Calculated properties

formula	space group	system	experimental value	theory	remark	calculated VBM–CBM gap [eV]
B3 In2 N7 Sb2	Imm2	-	-	optB88-vdW	-	0.00
Fe1 Ge2 Mn1	P4/mmm	-	-	LDA	-	0.00
Co1 Mn1 Zn2	I4/mmm	pressure: 6 GPa	-	HSE	-	0.00
C6H12N3OP	R3m	-	-	HSE06+D3	-	5.44
CrPtPd6	P4/mmm	-	-	HSE	-	0.00
Ag2 Ba1 Ge1 S3 Se1	P21	-	-	r²SCAN	-	0.96
C1 Ca2 Ga1 Ni6	R-3m	-	-	N12	-	0.00
ordered Hf0.6Zr0.4Se1.4Te0.6	P3m1	-	-	vdW-DF-C09	-	0.00
Au2 Se1 Ta1	R-3m	-	-	r²SCAN	-	0.00
TiMoS2Se2	P3m1	-1.5% uniaxial strain along [11-20]	-	r2SCAN+rVV10	-	0.00
Cu2 O6 Pb1 Sr3	P1	Cm atomic arrangement	-	HSE	doubtful: this method may have relaxed the cell to another structure than the given one	0.75
Fe1 Mn1 Ni3 Pd2 Pt1	Pm	pressure: 1.5 GPa	-	HSE	doubtful: the cell isn't fully relaxed	0.00
CaGe4O9	C2	-1% biaxial strain in the (010) plane	-	HSE	-	5.20
wolframite-type ScTaO4	P2/c	-	-	HSE	-	5.75
RbKCu4Cl4I2	Pm	+4.5% biaxial strain in the (100) plane, other dimensions held	-	GGA-PBEsol	-	1.91
K2SrTa2O7	I4/mmm	-	optical gap 3.8 eV (roughly, at an unstated temperature, by diffuse reflectance, on a powder)	DD-RSH-CAM	-	5.18
O6 Pb1 Sn1 Ti2	Fm-3m	pressure: 4 GPa	-	HSE	-	2.21
ordered Cd0.75Hg0.25S0.25Te0.75	R3m	at the lattice parameters of Pb3HgSTe3	-	HSEsol	doubtful: a control may not isolate what it is meant to, or may not be quite as described	0.00
Pt2 Se8 Sn1 Ta1	P2/m	-	-	HSE	-	0.00
Ti2Ta5	I4/mmm	-2.4% biaxial strain in the (100) plane	-	r²SCAN	-	0.00
Ge1 Ni2 O4	Fd-3m	-	-	r2SCANh	-	3.43
C10H7F2N3O	P-1	-	-	HSE06+D3	-	4.40
Cu1 La1 Sb1	P63/mmc	-	-	HSE	-	0.00
C1 I1 N1	R3m	pressure: 1 GPa	-	rVV10	-	3.86